DFT results

Cd₈S₆TeSe (Pm, no. 6) | B3LYP | calculated energy gap: 2.14 eV
titanium tritelluride (TiTe₃) (P2₁/m, no. 11), uniaxially strained by +1.5% along [100] | rev-vdW-DF2 | calculated energy gap: 0.00 eV
K2AcBiS4 (P2/m), on the lattice of K2AcBiSe4 | hybrid DFT (HSE06) | calculated lowest direct bandgap: 2.680 eV
sodium vanadium telluride Na₃VTe₄ (P-43m, no. 215) | hybrid DFT (HSE06) | average volume per atom: 54.3 A^3/atom
C₁₀H₈Br₂Cl₂N₂Pd (P-1, no. 2), pressurized to 2 GPa | rVV10 | average volume per atom: 12.0 A^3/atom; vs measured: C10H8Br2Cl2N2Pd (P-1) at ambient pressure: volume = 14.00 Å³/atom (150 K, diffraction)
intermetallic Nb₂TaMo₆ (C2/m, no. 12), uniaxially strained by -3% along [100] | DFT (r2SCAN) | maximum distance from Mo to its first-shell neighbors: 2.816 angstrom | average lateral strain: 1.096 %
Ta2Co6B (Fm-3m), spins ferromagnetic | DFT-LDA (remark: doubtful: differences from other cells or methods may come from unequal k-meshes, smearings or other settings) | total magnetic moment per atom: 0.00 Bohr magnetons per atom
HfTi2VO8 (C222), +0.8% biaxial strain in the (100) plane | DFT-LDA | DOS within ~0.4 eV of E_F: 0.332 states/eV per atom | spin polarisation of the electronic states near the Fermi level: 85.19 % | highest spin magnetic moment among all atomic sites: 0.863 Bohr magnetons
Ni2Pd (P2/m) | DFT (PBEsol) | average volume per atom: 11.9 A^3/atom
C₂₈H₁₂F₄N₄O₂S₂ (P-1, no. 2) | r2SCAN+D3(BJ) | lowest zone-center optical phonon frequency (negative if imaginary): 48.50 cm^-1
magnesium metagermanate (MgGeO₃) (P4mm, no. 99) | MACE-MPA-0+D3(BJ) (machine-learned potential) (remark: without LO-TO splitting) | maximum zone-center phonon frequency (no LO-TO splitting): 729 cm^-1; vs measured: MgGeO3 (R-3): highest zone-centre phonon = 719 cm⁻¹ (powder, 293 K, Raman spectroscopy)
hafnium tin selenide Hf₂Sn₃Se₁₀ (P-3m1, no. 164) | M08-SO | calculated energy gap: 2.96 eV
Au₃Cu₃P₂S₈ (P1, no. 1) | PET-OMat-S (machine-learned potential) | Voigt–Reuss–Hill shear modulus: 18.29 GPa | E_VRH: 46.48 GPa | Poisson's ratio (Hill): 0.271 | longitudinal sound velocity v_l (polycrystalline): 3.220 km s⁻¹ | shear sound speed (polycrystalline): 1.805 km s⁻¹ | Debye temperature (elastic): 219.1 K
GeSc₂S₄ (Cccm, no. 66) | DFT-LDA | conduction-band effective mass: 0.49 m_0
scandium titanium nitride Sc₂Ti₃N₄ (P-3m1, no. 164), +2% biaxial strain in (0001), no Poisson relaxation | DFT (PBEsol) | DOS within ~0.2 eV of E_F: 0.478 states/eV per atom | ΔE vs. the undeformed cell: 13.72 meV/atom | direction-averaged in-plane stress σ_ip (positive for tension): 9.976 GPa
Hf₄Ti₂SiGe₃ (Amm2, no. 38) | DFT (r2SCAN) | average volume per atom: 17.7 A^3/atom
intermetallic Mn₂Ni₄PtPd (Pmmm, no. 47), (001) biaxial strain, ε = +0.75% | hybrid DFT (HSE06) | calculated energy gap: 0.00 eV
intermetallic Fe₃In (P6₃/mmc, no. 194), moments aligned in the same direction | DFT (PBEsol) | DOS within ~0.2 eV of E_F: 0.611 states/eV per atom | spin polarisation of the electronic states near the Fermi level: -39.44 % | highest spin magnetic moment among all atomic sites: 2.244 Bohr magnetons
intermetallic VAu (Pm-3m, no. 221) | DFT (PBEsol) | average volume per atom: 15.8 A^3/atom
intermetallic MgHfPt₄Ga₂ (Amm2, no. 38) | DFT (PBEsol) | formation energy: -0.83 eV per atom
RaO (P63/mmc) | HSE06+BSE | 589 nm reflectivity: 15.00 % | n(589 nm): 2.264
intermetallic Pt₃Ag₅ (Cmmm, no. 65) | EAM (force field) | Debye temperature (elastic): 228.9 K
vanadium copper telluride VCuTe₂ (P2₁/m, no. 11) | PET-OMat-S (machine-learned potential) | average volume per atom: 23.1 A^3/atom
intermetallic Rh₂ZnPdBi₈ (Cmmm, no. 65) | DFT (PBEsol) | DOS within ~0.4 eV of E_F: 0.415 states/eV per atom | E − E(I4/mmm ordering): 4.121 meV/atom
MgAl₂GeO₆ (P-3m1, no. 164), (0001) biaxial strain, ε = -2.4% | QSGW | calculated lowest direct bandgap: 4.685 eV
intermetallic WPd₆Ga (P4/mmm, no. 123), (100) biaxial strain, ε = +1% | DFT (PBEsol) | DOS within ~0.2 eV of E_F: 0.693 states/eV per atom | ΔE vs. the undeformed cell: 2.236 meV/atom | direction-averaged in-plane stress σ_ip (positive for tension): 2.603 GPa
niobium telluride Nb₈Te₃ (R-3m, no. 166) | rev-vdW-DF2 | average volume per atom: 19.8 A^3/atom
lanthanum palladium phosphide LaPd₂P (Cmmm, no. 65) | MACE-MPA-0 (machine-learned potential) | lowest zone-center optical phonon frequency (negative if imaginary): 54.01 cm^-1
intermetallic Ru₃RhCo₆ (P3m1, no. 156), uniaxially strained by +1.5% along [1-100] | DFT (PBEsol) (remark: doubtful) | DOS within ~0.2 eV of E_F: 1.086 states/eV per atom | ΔE vs. the undeformed cell: 9.815 meV/atom
Mg₂MnAs₂O₈ (P-1, no. 2) | AM05 (remark: doubtful) | reciprocal of the direction-averaged inverse hole effective mass: 4.463 m_0
intermetallic Nb₂Mg (I4/mmm, no. 139) | HISS | lowest zone-center optical phonon frequency (negative if imaginary): 189.5 cm^-1
nitrogen oxychloride (NOCl) (Pnma, no. 62), pressurized to 3 GPa | rVV10 | average volume per atom: 15.5 A^3/atom